Computed values

The (100) surface plane of zirconium titanium cobalt silicide ZrTiCoSi₂ [I4̄m2] (5.6 Å thick film) was studied in r2SCAN (remark: doubtful: it includes the strain energy of another functional's geometry), where its surface energy γ equals 1.91 J m-2.
Within PET-OMAD-S (machine-learned potential), the (001) surface of Mg6SiGe2 [Immm] (20.2 Å film) is found to have a surface energy γ of 0.83 J m-2.
A sheet of Sn3MgO4 was studied in PBEsol (remark: doubtful), where its IP equals 4.76 eV.
Va_Nb[0] in TaNbRu₆ intermetallic [P4/mmm] (32-atom cell, μi = μi(pure element)) was studied in PBEsol, where its E_f equals 4.70 eV.
Within r2SCAN, the vanadium gallium sulfide V₄GaS₈ [F4̄3m] is found to have a N(E) within ~0.4 eV of EF of 0.205 states/eV per atom, a spin polarization around the Fermi energy of -64.99 % and a largest local magnetic moment (spin contribution) of 1.289 Bohr magnetons. Experimentally, V4GaS8 (R3m) has an ordered moment of 0.3 μB (for V, the larger of two sites' moments, at 1.5 K, by neutron diffraction, on a powder).
Within PBE, a neutral N vacancy (site 12 of 12) in YIn2Ga9N12 [P1] (24-atom cell) is found to have an average outward breathing displacement of the defect's nearest neighbours of -0.053 Å and a displacement d_max of the most displaced host atom of 0.217 Å.
P substituting for As (4-fold site) in FeNiAs4 [R-3m] (1 in 16) was studied in PBE (remark: doubtful: it includes the strain energy of another functional's geometry), where its ΔE_sub equals -0.05 eV.
Within PBEsol, Si substituting for Al in wurtzite AlN [P63mc] (1 in 24) is found to have a calculated max. energy gap near EF of 4.049 eV and a calculated highest occupied to lowest unoccupied eigenvalue gap of 0.000 eV. Measurements on undoped AlN (P63mc) find a band gap of 6.1 eV (direct).